DFT results

## alpha-tin (space group #227)
MACE-MPA-0 (machine-learned potential) results
volume: 35.8 Å3/atom
experiment: volume 34.19 Å³/atom (diffraction)

## Cs2HgClBr3 (space group #71)
mBEEF results
volume: 40.2 Å3/atom

## Hf2SnSe6 (space group #164)
rVV10 results
volume: 26.3 Å3/atom

## LiK2BiCl6 (space group R3)
r²SCAN results
volume: 27.8 Å3/atom

## ScAsSe3 (space group #11)
GGA-PBEsol results
volume: 23.8 Å3/atom

## ordered AlP0.8As0.2 (space group #119), uniaxial [100] strain of -2.4%
PET-OMAD-S (machine-learned potential) results
volume: 20.7 Å3/atom

## BaYAg4 (space group #12)
GGA-PBEsol results
volume: 24.5 Å3/atom

## Pt2CuAl (space group #47)
LAK results
volume: 14.2 Å3/atom

## Hf2W2N3 (space group Imm2)
MACE-MPA-0 (machine-learned potential) results
volume: 12.2 Å3/atom

## Ba2Sb2O7 (space group #74)
r2SCAN+rVV10 results
volume: 14.7 Å3/atom

## AgTlS2 (space group #115)
MACE-MPA-0+D3(BJ) (machine-learned potential) results
volume: 25.3 Å3/atom

## MgLa2Y (space group #99)
rMS-RPBEl results
volume: 33.0 Å3/atom

## HfSnS4 (space group #156), under biaxial strain of -1.5% in the (0001) plane
r2SCAN+D3(BJ) results
volume: 22.2 Å3/atom

## ordered Ba0.5Sr0.5Mg2 (space group #216)
MS0 results
volume: 32.9 Å3/atom

## Zr7Cr (space group #65)
HSE results
volume: 21.8 Å3/atom

## Ca2La2IrRu3Sn4 (space group #42)
r2SCAN+rVV10+SOC results
volume: 24.0 Å3/atom

## wurtzite cadmium sulfide (space group #186), uniaxial [1-100] strain of -1.5%
HSE results
volume: 25.4 Å3/atom
experiment: unstrained CdS (P63mc): volume 25.12 Å³/atom (diffraction)

## Na3H2At (space group #139), under biaxial strain of -2% in the (001) plane
PET-MAD-S 1.6+D3(BJ) (machine-learned potential) results
volume: 19.6 Å3/atom

## SrMg3SnN4 (space group Cm), +0.75% biaxial strain in the (001) plane
r²SCAN results
volume: 14.2 Å3/atom

## BaMnGa2Ge (space group #123), under biaxial strain of +2.4% in the (100) plane
AM05 results
volume: 21.2 Å3/atom

## Hf2Sn2O (space group P4/mmm)
BEEF-vdW results
volume: 20.0 Å3/atom

## Ti2RuNiAl2 (space group #187)
GGA-PBEsol results
volume: 14.1 Å3/atom

## NaKSe (space group #166)
GGA-PBEsol results
volume: 33.6 Å3/atom
experiment: NaKSe (Pnma): volume 28.00 Å³/atom (diffraction)

## PbRuTeO6 (space group #149), under biaxial strain of +1% in the (0001) plane
SOGGA results
volume: 14.2 Å3/atom